formula & symmetry & case & lab value & functional & remark & result \\
\hline
Tb2Fe3Co9P7 & P-6 & - & - & DFT (PBE) & - & formation energy -0.8 eV/atom \\
NbPtSe4 & P2/m & at 1 GPa & - & DFT-LDA & - & density of states within about 0.2 eV of the Fermi level 0.631 states/eV per atom \\
CsTmCrO$_4$ & Imm2 & - & - & PBE+U & - & formation energy -2.6 eV/atom \\
NbMoSe$_3$Te & P3m1 & +0.8% (0001) biaxial strain & - & DFT-LDA & - & density of states within about 0.2 eV of the Fermi level 0.625 states/eV per atom; energy relative to the unstrained cell 1.394 meV/atom; mean in-plane stress, positive in tension 1.455 GPa \\
ordered Hf$_{0.5}$Ti$_{0.5}$S$_2$ & P$\bar{3}$m1 & -1% (0001) biaxial strain & - & rev-vdW-DF2 & - & calculated smallest direct gap 0.457 eV \\
In2GaSb3 & P3m1 & +4.5% biaxial strain in the (10-10) plane, other dimensions held & - & SevenNet-l3i5 (machine-learned potential) & - & energy relative to the unstrained cell 32.24 meV/atom; mean in-plane stress, positive in tension 3.085 GPa \\
Mn5O8 & C2/m & -2.4% uniaxial strain along [010] & unstrained Mn5O8 (C2/m): ordered moment = 2.4 μB (for Mn, 9 K, neutron powder diffraction) & DFT (PBEsol) & - & largest spin moment on one atom 3.890 μB \\
Na$_2$SnBr$_3$I$_3$ & Fmm2 & - & - & DFT (PBE) & - & mean electron effective mass 0.45 m_e \\
Si$_7$C$_3$Ge$_4$ & R3m & - & - & PET-OMat-S (machine-learned potential) & - & formation energy 0.3 eV/atom \\
rock salt VN & - & - & shear modulus = 159 GPa (isotropic average), Young's modulus = 380 GPa (cubic, 298 K); VN (Fm-3m): C11 = 533 GPa (film, line-focus acoustic microscopy), C12 = 135 GPa (film, line-focus acoustic microscopy), C44 = 133 GPa (film, line-focus acoustic microscopy), Poisson's ratio = 0.256 (film, VRH average of measured elastic constants) & MACE-MPA-0 (machine-learned potential) & - & shear modulus (Hill average) 93.99 GPa; Young's modulus (Hill average) 254.5 GPa; elastic constant C11 496.6 GPa; elastic constant C12 187.4 GPa; elastic constant C44 66.57 GPa; Poisson's ratio (Hill average) 0.354 \\
ZrPCl & P3m1 & -2.4% (0001) biaxial strain & - & PBE+D3(BJ) & - & lowest optical phonon at the zone centre (negative if imaginary) 137.6 cm⁻¹ \\
M'-YTaO4 & P2/c & - & - & DFT (PBE) & doubtful: the result may have an error that comes from the set-up or the analysis & mean electron effective mass 1.83 m_e \\